First-principles data

1. PtCuGa2 in I-4m2: PET-OMat-S (machine-learned potential) isotropic shear modulus μ (Hill approximation) 26.19 GPa, Hill-averaged Young's modulus 73.61 GPa, C11 172.7 GPa, C12 130.0 GPa, C13 96.26 GPa, C33 177.0 GPa
2. Zn4SSe2Te in R3m: PET-OMat-S (machine-learned potential) isotropic shear modulus μ (Hill approximation) 25.70 GPa, Hill-averaged Young's modulus 66.44 GPa, C11 92.70 GPa, C12 34.29 GPa, C13 31.07 GPa, C33 102.2 GPa
3. SrHSI in P63mc, no. 186: DFT-PBEsol isotropic shear modulus μ (Hill approximation) 7.31 GPa, Hill-averaged Young's modulus 19.70 GPa, C11 31.86 GPa, C12 21.74 GPa, C13 16.20 GPa
4. La2Si in Cmcm, no. 63: SevenNet-l3i5 (machine-learned potential) (remark: doubtful: it relaxed to a cell whose proportions differ from the given one's by over 8%) isotropic shear modulus μ (Hill approximation) 15.09 GPa, Hill-averaged Young's modulus 40.29 GPa, Poisson's ratio (Hill) 0.335, longitudinal wave speed cL in a polycrystal 3.280 km s⁻¹, shear sound speed (polycrystalline) 1.633 km s⁻¹, Debye temperature (elastic) 175.7 K
5. cubic SrF2 in Fm-3m: PET-OMAD-S (machine-learned potential) isotropic shear modulus μ (Hill approximation) 35.47 GPa, Hill-averaged Young's modulus 91.75 GPa, C11 127.7 GPa, C12 47.17 GPa, C44 32.60 GPa, Poisson's ratio (Hill) 0.293; vs experimental value: shear modulus 35 GPa (298 K, ultrasonic pulse superposition), Young's modulus 88 GPa (298 K), C11 124 GPa (single crystal), C12 45 GPa, C44 31.7 GPa (cubic, single crystal, 298 K), Poisson's ratio 0.29 (cubic, 293 K, polycrystal average from single-crystal data)
6. LuIn2S4 in Imma, no. 74: PET-MAD-S 1.6 (machine-learned potential) isotropic shear modulus μ (Hill approximation) 14.55 GPa, Hill-averaged Young's modulus 40.38 GPa, highest phonon frequency at q = 0 for the cell used in the calculation 295.7 cm⁻¹, Poisson's ratio (Hill) 0.388, longitudinal wave speed cL in a polycrystal 3.929 km s⁻¹, shear sound speed (polycrystalline) 1.684 km s⁻¹
7. Hg3S2Se in P63mc: DFT-PBEsol isotropic shear modulus μ (Hill approximation) 14.85 GPa, Hill-averaged Young's modulus 40.95 GPa, C11 77.24 GPa, C12 49.59 GPa, C13 41.03 GPa, C33 89.63 GPa
8. In3P2Sb in Cm, no. 8: DFT-PBEsol isotropic shear modulus μ (Hill approximation) 26.59 GPa, Hill-averaged Young's modulus 68.85 GPa, Poisson's ratio (Hill) 0.295, calculated Vickers hardness (empirical relation) 4.015 GPa, longitudinal wave speed cL in a polycrystal 4.202 km s⁻¹, shear sound speed (polycrystalline) 2.267 km s⁻¹